Calculated properties

We ran rev-vdW-DF2 on ScSF (P4/nmm) (constrained to the YSF lattice) and found that its computed minimum direct energy gap is 0.961 eV. When Zn2GaAl3O8 (R-3m) is calculated with PBEsol, the computed minimum direct energy gap is 3.566 eV. When h-BN (shear strain of +4.5% between the [1-100] and [0001] directions) is calculated with HSE06, the computed minimum direct energy gap is 5.814 eV. When BN (hexagonal (h-BN), P63/mmc) is measured, the smallest direct gap is 6.4 eV (film, 300 K, photocurrent spectroscopy). When Mg4Bi2AsPO12 (Amm2) (pressure: 3 GPa) is calculated with HSE06, the computed minimum direct energy gap is 5.003 eV. When In4AlGaP2As4 (Cm) ((001) biaxial strain, ε∥ = +1.5%, ε⊥ = 0) is calculated with HSE06, the computed minimum direct energy gap is 0.724 eV, the ΔE vs. the undeformed cell is 5.701 meV atom⁻¹ and the mean biaxial stress (tension positive) is 2.294 GPa. When Cu2Bi2O2SSe (P4mm) (+2.4% [001] uniaxial strain) is calculated with mTASK, the computed minimum direct energy gap is 1.360 eV. Experimentally, unstrained BiCuOS0.5Se0.5 (alloy, P4/nmm) has a band gap of 0.89 eV (infrared diffuse reflectance). We ran GW (G0W0@r²SCAN) on CdInPS (R3m) and found that its computed minimum direct energy gap is 1.589 eV. When SrPdO3 (C2/m) ((010) biaxial strain, ε∥ = +2%, ε⊥ = 0) is calculated with B3PW91, the computed minimum direct energy gap is 3.553 eV. We ran r2SCAN on Mg4HgSSe4 (R3m) and found that its computed minimum direct energy gap is 1.263 eV. When MgAuO2 (C2/m) is calculated with mBJ, the computed minimum direct energy gap is 1.311 eV. We ran DD-PBE0+SOC on SO3 (P21/c) and found that its computed minimum direct energy gap is 10.22 eV. We ran GW (G0W0@r²SCAN) on PtN2 (Pa-3) ((001) in-plane biaxial strain of +0.8%) and found that its computed minimum direct energy gap is 2.230 eV. When NiAs-type MgSe (P63/mmc) (+2% biaxial strain in the (0001) plane) is calculated with HSE12, the computed minimum direct energy gap is 3.374 eV. As measured, unstrained MgSe (zinc blende, F-43m) has a band gap of 4.05 eV (300 K). When Ti2Se3 (R-3c) ((0001) in-plane biaxial strain of -0.5%) is calculated with HSE06 (remark: doubtful), the computed minimum direct energy gap is 0.866 eV. We ran HISS on Al3GaO6 (Pc) (-1% [010] uniaxial strain) and found that its computed minimum direct energy gap is 7.619 eV. As measured, Al3GaO6 (alloy, R-3c) has a band gap of 7.88 eV (film, XPS energy-loss onset). We ran HSE06 on RbRhTe2 (R3m) and found that its computed minimum direct energy gap is 1.374 eV. When SrCaMgPAs (Cmc21) (pressure: 1 GPa) is calculated with DD-PBE0, the computed minimum direct energy gap is 2.037 eV. When Na2InGaH4 (Amm2) (uniaxial strain ∥ [001]: +2.4%, transverse dimensions constant) is calculated with LAK, the computed minimum direct energy gap is 1.153 eV. When CuZnAlSe3 (Cm) is calculated with HISS, the computed minimum direct energy gap is 2.339 eV. We ran HSE06 on Mg2SiO4 (I-42d) (pressure: 6 GPa) and found that its computed minimum direct energy gap is 7.197 eV. As measured, Mg2SiO4 (forsterite, Pnma) at ambient pressure has a band gap of 7.8 eV. When K2NiF4-type Ca2SiO4 ((100) in-plane biaxial strain of +1%) is calculated with PBE0, the computed minimum direct energy gap is 7.673 eV, the ΔE vs. the undeformed cell is 2.146 meV atom⁻¹ and the mean biaxial stress (tension positive) is 3.202 GPa. We ran HSE06 on Na2HgBr2I2 (P1) (constrained to the Ag2HgBr2I2 lattice) and found that its computed minimum direct energy gap is 3.232 eV. When K2ScInO4 (P2/m) (constrained to the K2TlInO4 lattice) is calculated with DD-RSH-CAM+SOC, the computed minimum direct energy gap is 5.710 eV. When Bi2WO6 (Aea2) (uniaxial strain ∥ [010]: -2.25%, transverse dimensions constant) is calculated with r²SCAN+SOC, the computed minimum direct energy gap is 2.409 eV.